Calculated properties

formula	symmetry	case	functional	remark	result	experiment
CdMnCl4	#12	freestanding sheet, 2 layers	HSE06	-	ionization potential 7.88 eV	-
Co2GeSi	P21	neutral Co-on-Si antisite (next to 7 Co, 5 Ge and 1 Si), 32-atom cell, from the pure elements	PBEsol	-	formation energy 2.03 eV	-
ZrSiC2	P63mc	(11-20) surface, 8.2 Å film	PET-MAD-S 1.6 (machine-learned potential)	-	E_surf 1.08 J/m²	-
zincblende gallium(III) antimonide(110)	-	6.6 Å film	PBE	-	electron affinity χ 4.47 eV	electron affinity 4.06 eV (single crystal, (110) face, photoelectric threshold minus gap)
ordered Cd0.75Hg0.25S0.5Se0.5(010)	#8	10.8 Å film	PET-OMAD-S+D3(BJ) (machine-learned potential)	-	E_surf 0.52 J/m²	-
CuSe2	Pnnm	(100) surface, 12.4 Å film	optB88-vdW	doubtful: it includes the strain energy of another functional's geometry	E_surf 0.56 J/m²	-
GaAl3Sb4	Pm	-	r2SCAN	-	B0 55 GPa	-
3R-MoSSe	#160	-	HSE06@PBE	-	calculated bandgap energy 1.11 eV	MoSSe (P3m1): optical gap 1.78 eV (film, 1 layer, 0 K, photoluminescence of the neutral exciton)
ordered MgSi0.5Ge0.5O3	#146	-	rigid-ion Morse (force field)	-	speed of sound (shear waves, polycrystal) 4.476 km s⁻¹; Debye temperature ΘD from the average sound velocity 705.2 K	-
B33 ZrPt(001)	-	6.4 Å film	PBEsol	-	nearest-neighbor distance averaged over all atoms 2.683 angstrom; z_max − z_min of the slab's atomic positions 4.100 angstrom; shortest nearest-neighbor distance 2.667 angstrom	-
metallic silver(11-20)	#166	8.6 Å film	SCC-DFTB (tight binding)	-	electronic density of states near the Fermi level (within about 0.2 eV) 0.346 states/eV per atom	-
ordered W0.5Mo0.5S0.5Se1.5	#156	neutral Se vacancy (site 1 of 3), 24-atom cell	PBE	-	calculated largest Eg near the Fermi energy 0.275 eV; calculated E_LUMO − E_HOMO 0.275 eV	-
LaZn3Pb2	#191	-	r2SCAN	-	cell volume per atom 24.0 Å^3/atom	-
SnPtS4	#12	freestanding sheet, 1 layer	PBE+D3(BJ)	-	ionization potential 6.09 eV	-
Y2ScInF12	#121	-	LDA	doubtful	harmonic mean of the directional hole effective masses 3.618 m0	-
β-trisilicon tetranitride(0001)	-	4.4 Å film	revPBE	-	electron affinity χ 4.34 eV	Si3N4 (amorphous): electron affinity 2.1 eV
Ru5Si3(100)	#55	7.8 Å film	BLYP	-	work function φ 3.91 eV	-
Al2CS	#156	-	PBE	-	heat of formation -0.47 eV atom⁻¹	-
In6AsP2Sb3(10-10)	#157	6.7 Å film	r2SCAN+D4	-	electron affinity χ 4.24 eV	-
AuCuSn2(11-20)	#164	8.6 Å film	PBE	-	nearest-neighbor distance averaged over all atoms 2.705 angstrom; z_max − z_min of the slab's atomic positions 6.497 angstrom; shortest nearest-neighbor distance 2.674 angstrom	-
Ba2CaF6	P-3m1	-	PET-MAD-S 1.6 (machine-learned potential)	-	minimum optical phonon frequency ω_min at the Γ point (imaginary modes negative) 61.43 cm^-1	-
Pb3Sn2GeP6	P31m	-	r2SCAN+D3(BJ)	-	heat of formation 0.05 eV atom⁻¹	-
ordered In0.125Ga0.25Al0.625N	#111	Sn substituting for Al (site 2 of 2), 1 in 10	PET-OMat-S (machine-learned potential)	-	substitution energy E_sub 3.95 eV	-
ordered ZrSn0.5Ge0.5SiN4	#6	-	AM05	doubtful: it includes the strain energy of another functional's geometry	heat of formation -0.70 eV atom⁻¹	-
GeSb2Se2Te2	#166	As substituting for Se, 1 in 8	optB88-vdW	doubtful: it includes the strain energy of another functional's geometry	substitution energy E_sub 0.69 eV	-
MnP-type zirconium monotelluride(100)	#62	11.1 Å film	PBE	-	work function φ 4.53 eV	-
LaB4C2	#38	Hf substituting for La, 1 in 4	PBE	-	substitution energy E_sub 2.58 eV	-
W2MoGeSi5	Cm	(010) surface, 6.8 Å film	r2SCAN	-	work function φ 4.30 eV	-
PdIn	#123	neutral In vacancy, under +1% of biaxial strain in the (001) plane, 32-atom cell, In-rich	PET-OMAD-S (machine-learned potential)	-	formation energy 1.43 eV	-
L12 Pd3Fe(111)	-	8.8 Å film	PBE	-	work function φ 4.97 eV	-
PtSn4-type IrSn4	-	-	PBE	-	heat of formation -0.18 eV atom⁻¹	-
TiIn	#74	-	PBEsol	-	cell volume per atom 18.8 Å^3/atom	-